- TaNb2P3 (space group C2/m): DFT (PBEsol) volume 15.7 Å³ per atom
- SnGeSi2O8 (space group P3), at 4 GPa: DFT (PBEsol) volume 16.5 Å³ per atom
- orthorhombic barium chloride, (100) biaxial strain, ε = +1.5%: DFT (PBEsol) elastic strain energy 2.049 meV/atom, half-trace of the in-plane stress tensor (compression negative) 0.779 GPa
- TlPbI3 (space group Pm-3m), on the lattice of CsPbI3: PET-MAD-S 1.6 (machine-learned potential) bulk elastic modulus 14 GPa
- AlGaSb2 (space group P3m1): PET-OMat-S (machine-learned potential) (remark: without LO-TO splitting) ω_max(Γ) 303 cm-1
- GeSnO3 (space group Pm-3m): DFT (PBEsol) formation energy -1.09 eV/atom
- rock-salt ScN (space group Fm-3m), -1% biaxial strain in the (001) plane: HSE06 hybrid DFT calculated lowest direct band-gap energy E_dir 1.940 eV; vs measured: unstrained ScN (rock-salt, Fm-3m): smallest direct gap = 2.1 eV
- sodium hexafluoroantimonate(V) (NaSbF6) (space group Fm-3m), uniaxial strain ∥ [110]: +1.6%: PET-OMAD-S+D3(BJ) (machine-learned potential) volume 18.3 Å³ per atom; vs measured: unstrained NaSbF6 (Fm-3m): volume = 17.13 Å³/atom (diffraction)
- cobalt (Co) (space group Fm-3m): vdW-DF-cx volume 10.4 Å³ per atom; vs measured: volume = 11.13 Å³/atom (291 K, diffraction)
- Co5PtNi4 (space group P3m1): DFT-LDA DOS within ~0.2 eV of EF 1.040 states/eV per atom, degree of spin polarisation around EF -68.17 %, largest local spin magnetic moment μ_spin 1.797 μB
- MoWSe4, 2D sheet, biaxial strain ε∥ = +1%: DFT (PBE) conduction-band effective mass 0.43 m_0
- Ti4NbN5 (space group R-3m): r²SCAN+SOC (remark: doubtful: it includes the strain energy of another functional's geometry) formation energy -1.79 eV/atom
- LaPd2Si2 (space group I4/mmm): DFT (PBEsol) volume 17.8 Å³ per atom
- NiFeB2 (space group Pmc21): DFT (PBEsol) (remark: doubtful) DOS within ~0.2 eV of EF 0.275 states/eV per atom
- W3Mo2 (space group Fmmm): DFT (PBEsol) formation energy 0.00 eV/atom
- Tl2FeF5 (space group C2/c): PBE+U length of lattice vector a 12.05 angstrom, unit-cell edge length b 6.550 angstrom, c 8.078 angstrom, conventional unit cell angle β 109.6 °
- In3Lu (space group Pm-3m), (001) biaxial strain, ε = -3.6%: CHGNet 0.3.0 (machine-learned potential) elastic strain energy 5.021 meV/atom, half-trace of the in-plane stress tensor (compression negative) -1.054 GPa
- AlSc2N3 (space group I4/mmm): r2SCAN meta-GGA volume 10.5 Å³ per atom
- gamma-germanium(IV) nitride (space group Fd-3m): DFT (PBEsol) volume 10.0 Å³ per atom
- Cs2PdI6 (space group I4/mmm): DFT (PBE) formation energy -0.93 eV/atom
- NiCo5Fe6 (space group Cmmm), ε_biax = +2% in the (100) plane, all other strains zero: DFT (PBE) DOS within ~0.4 eV of EF 0.852 states/eV per atom, degree of spin polarisation around EF -64.68 %, largest local spin magnetic moment μ_spin 2.823 μB, elastic strain energy 10.53 meV/atom, half-trace of the in-plane stress tensor (compression negative) 7.360 GPa
- HfZrN2 (space group P4/mmm), +2.4% biaxial strain in the (001) plane: DFT (PBEsol) εzz (z normal to the (001) plane) -0.974 %
- VCuAsO6 (space group Cc): DFT (PBE) largest local spin magnetic moment μ_spin 0.596 μB
- GeSiO4 (space group Cmmm): PBE0@PBE calculated lowest direct band-gap energy E_dir 5.277 eV